DFT results

compound; space group; case; method; remark; result; expt.
LiLuF4; I41/a; -; DFT (PBEsol); -; volume per atom 11.4 Å³ per atom; -
CrOCl; Pmmn, no. 59; -; optB88-vdW; -; spin moment per Cr atom 2.36 μB; -
cubic pyrochlore AgSbO3; -; -; LAK; -; volume per atom 14.0 Å³ per atom; volume 13.44 Å³/atom (298 K, diffraction)
vacancy-ordered double perovskite Cs2TeBr6; Fm-3m, no. 225; -; revPBE+D3; -; unit-cell parameter a 11.066 angstrom; a = 10.919 Å (cubic)
YAu3; Pmmn; -; r2SCAN meta-GGA; -; "unit-cell parameter a 5.017 angstrom; b lattice parameter 6.195 angstrom; cell length c 5.105 angstrom"; -
orthopyroxene MnGeO3; -; -; HSEsol; in its own antiferromagnetic order; total magnetic moment per atom 0.00 Bohr magnetons per atom; -
Ce6Si4S17; P-1, no. 2; -; DFT (PBEsol); -; volume per atom 22.6 Å³ per atom; volume 23.41 Å³/atom (diffraction)
melilite-type Sr2MgSi2O7; -; structure from r2SCAN relaxation; G0W0 from r2SCAN, plus r2SCAN's shift by spin-orbit coupling; -; calculated minimum vertical gap between the valence and conduction bands 8.06 eV; -
CsBi3Se5; Pnma, no. 62; -; RPBE; -; E_f -0.55 eV atom⁻¹; -
α-Mg3Bi2; P-3m1; -; PBE0; -; "unit-cell parameter a 4.666 angstrom; cell length c 7.369 angstrom"; a = 4.666, c = 7.401 Å (D5_2 (La2O3 type))
antifluorite Li2S; Fm-3m; -; r2SCAN+rVV10; -; E_coh 3.62 eV atom⁻¹; cohesive energy 3.59 eV per atom (heats of formation)
zinc-blende SiC; -; -; BLYP; without LO-TO splitting; highest-frequency Γ mode without LO–TO splitting 757 cm^-1; highest zone-centre phonon 797.5 cm⁻¹ (3C (zinc blende), 292 K, FTIR reflectance)
HoPO4; I41/amd; -; PBE+D3; -; "c33 365 GPa; c44 76.0 GPa; c66 18.4 GPa"; -
B2 YIr; Pm-3m; -; HSEsol; -; spin moment per Ir atom 0.27 μB; -
IrSi3; P6_3mc, no. 186; -; r2SCANh; -; total magnetic moment per atom 0.09 Bohr magnetons per atom; -
monoclinic Li2CO3; -; -; MACE-MPA-0 (a learned potential that was trained on PBE), at its own relaxed structure and not DFT's; -; volume per atom 10.2 Å³ per atom; volume 9.73 Å³/atom (diffraction)
CsGdHgSe3; Cmcm, no. 63; -; DFT (PBE); -; volume per atom 33.3 Å³ per atom; volume 31.44 Å³/atom (153 K, diffraction)
GdScS3; Pnma, no. 62; structure from r2SCAN relaxation; HSE06 hybrid DFT; -; calculated minimum vertical gap between the valence and conduction bands 2.90 eV; band gap 2.1 eV (optical band gap)
CeRu4P12; Im-3; -; SCAN; -; volume per atom 15.2 Å³ per atom; -
Na2In2SiS6; Cc, no. 9; -; optB86b-vdW; -; E_f -0.88 eV atom⁻¹; -
Heusler Ni2ZrSn; -; -; rev-vdW-DF2; -; volume per atom 15.5 Å³ per atom; volume 15.38 Å³/atom (diffraction)
zinc-blende InP; F-43m, no. 216; -; B3LYP; -; θ_Debye 309 K; Debye temperature 420 K
NaAlGe; P4/nmm, no. 129; -; PBE0; -; E_f -0.23 eV atom⁻¹; -
DyVO4; I4_1/amd, no. 141; structure from r2SCAN relaxation; TASK; 4f levels left out; calculated bandgap 3.83 eV; band gap 3.65 eV (powder, diffuse reflectance)